Simulation summary

CaTaN2 (calcium tantalum nitride) (#166), (10-14) facet by r²SCAN+rVV10 → surface energy 1.24 J/m2
RaZrO3 (radium zirconium oxide) (#221) by r²SCAN+rVV10 → net magnetic moment 0.00 μB/atom
bowieite (Rh2S3) by r²SCAN+rVV10 → volume 15.6 Å³/atom; vs observed: volume 15.54 Å³/atom (diffraction)
BiAlO3 (Cmc21) by r2SCAN → calculated band gap 3.31 eV
Li2BaO2 (P4/mbm) by HSE06 → volume 14.1 Å³/atom
LuNb4O8 (lutetium niobium oxide) (#187) by r2SCAN → volume 13.0 Å³/atom
Ge3Hf5Si (#193), (10-10) facet by r2SCAN → surface energy 1.74 J/m2
NaTi5O3 (sodium titanium oxide) (#164) by r2SCAN → volume 12.8 Å³/atom
IrK7O24SmTa7 (#1) by r²SCANh (remark: 4f levels left out) → calculated band gap with spin-orbit coupling 1.68 eV
Co15F16O24Te8V (#1) by r²SCAN+U → bulk modulus 81 GPa
4H-AsGa by LDA → volume 22.0 Å³/atom; vs observed: AsGa (F-43m): volume 22.59 Å³/atom (diffraction)
La5Al3Ti3O18 (lanthanum aluminum titanium oxide) (#2), (011) facet by r2SCAN → surface energy 1.25 J/m2
PtGe2 (Fm-3m) by r²SCAN with the RPA's correction → mean energy of a set of vacancies with the RPA's correction 0.68 eV
NaMg2GaTe4 (sodium magnesium gallium telluride) (#121) by r²SCAN+rVV10 → calculated least direct gap 2.47 eV
SbSiZr (#129), (001) facet, sites: 1 by RPA, on RPBE's structures → adsorption energy of H in the RPA -0.07 eV
Hg8Cd7PdO16 (P21/c) by HSEsol → formation energy -0.66 eV/atom
Yb3Ni7B2 (R-3m) by r2SCAN → bulk modulus 134 GPa
Ni4FeO5 (nickel iron oxide) (#87) by r²SCAN+U → density 6.58 g/cm³
YScN2 (yttrium scandium nitride) (#166) by r²SCAN+rVV10 → density 5.20 g/cm³, energy above competing phases 58 meV/atom, cohesive energy 6.63 eV/atom
Bi2O5Te (#39) by r2SCAN → electronic permittivity by r2SCAN 5.15
Ac6AgS4 (actinium silver sulfide) (#139) by r²SCAN+rVV10 → volume 30.7 Å³/atom
GaCr(BO3)2 (R-3) by r2SCAN → shear modulus 123 GPa, Young's modulus 309 GPa
In3N2 (indium nitride) (#156) by r²SCAN+rVV10 → density 6.94 g/cm³, energy above competing phases 51 meV/atom, cohesive energy 3.58 eV/atom, states at Fermi level 0.13 per eV per atom
Mg2CoGe6 (magnesium cobalt germanide) (#64) by r2SCAN → volume 18.0 Å³/atom